DFT results

Crystal  Symmetry  System  Functional  Remark  Result  measured
hexagonal TiN  P6₃/mmc  -  r2SCAN  -  density 5.23 g/cm³; cohesive energy 6.45 eV/atom; states at Fermi level 0.369 per eV per atom  TiN (face-centred cubic, Fm-3m): density 5.4 g/cm³ (298 K); TiN (rock-salt, Fm-3m): cohesive energy 6.7 eV per atom
tetragonal K₂CoF₅  P4/mmm  -  r2SCAN+U  -  formation energy -2.66 eV/atom  -
tetragonal BaSrScSbO₆  I4̄  -  HSE06  -  magnetic moment 0.00 μB/atom  -
orthorhombic LaMnAsSe  Pmmn  -  r2SCAN  -  volume 25.3 Å³/atom  -
half-Heusler MnAuSn  -  -  PBE  -  volume 21.6 Å³/atom  -
monoclinic Ba₂SrMoO₆  C2/m  -  HSE06  -  calculated band gap 3.53 eV  -
orthorhombic RbCrZrF₇  Cmcm  -  r2SCAN+U  -  volume 15.3 Å³/atom  -
monoclinic Gd₂MgSiO₆  P2₁/c  -  r2SCAN  -  magnetic moment 0.00 μB/atom  -
MnCo2Ni  Fm-3m  -  r2SCAN  -  largest atomic moment 3.26 μB; magnetisation 1.94 T; size of the spin polarisation at Fermi level 70 %; lead of parallel spins over the best other order 134.3 meV per magnetic atom  -
monoclinic Fe₃OCl₅  Cm  -  r2SCAN+rVV10  -  volume 19.8 Å³/atom  -
rhombohedral MnFe₂S₄  R3m  -  r2SCAN+rVV10  -  magnetic moment 0.65 μB/atom  -
hexagonal KNa₂Zn₃Sb₃  P6̄m2  -  r2SCAN  -  electronic permittivity by r2SCAN 10.32  -
orthorhombic Li₂Mn₂OTe₂  Cmcm  -  r2SCAN  -  formation energy -1.16 eV/atom  -
RbPbBr3  P-1  -  HSE06  -  calculated band gap 3.93 eV  -
monoclinic Hg₄S₃  C2  -  r2SCAN  -  density 8.28 g/cm³; energy above competing phases 14 meV/atom; cohesive energy 1.72 eV/atom  -
hexagonal TlMnSe₂  P6₃/mmc  double counting: fixed, kelvin: 600  PBEsol+DMFT at 600 K with a fixed double counting, paramagnetic  -  paramagnet's gap by DMFT 0.0 eV; paramagnet's largest lasting local moment along one axis by DMFT 4.0 μB; largest instantaneous local moment along one axis by DMFT 4.09 μB  -
K2Sr(SO4)2  R-3m  -  r2SCAN+rVV10  -  density 3.40 g/cm³; energy above competing phases -14 meV/atom; cohesive energy 4.81 eV/atom  density 3.2 g/cm³ (kalistrontite)
hexagonal YCuSi  P6₃/mmc  -  PBEsol, at 300 K with vibrations  -  volume at 300 K with vibrations by PBEsol 18.18 Å³ per atom  volume 18.49 Å³/atom (diffraction)
rhombohedral Fe₆O₇  R3  -  r2SCAN+U  -  largest atomic moment 3.99 μB; magnetisation 0.60 T; lead of parallel spins over the best other order -133 meV per magnetic atom  -
rhombohedral Na₃Cr₅O₈  R3̄m  -  r2SCAN+U  the magnetic order is undecided  magnetic moment 0.00 μB/atom  -
monoclinic Co₂Ni  C2/c  -  r2SCAN  -  formation energy 0.01 eV/atom  -
Cu2AlBS4  I-4  -  HSE06  -  formation energy -0.71 eV/atom  -
antiperovskite K₃AuO  -  -  r2SCAN  -  formation energy -0.82 eV/atom  -
ScZnGa  P-6m2  -  r2SCAN  -  density 5.74 g/cm³; energy above competing phases 7 meV/atom; cohesive energy 3.39 eV/atom; states at Fermi level 0.16 per eV per atom  -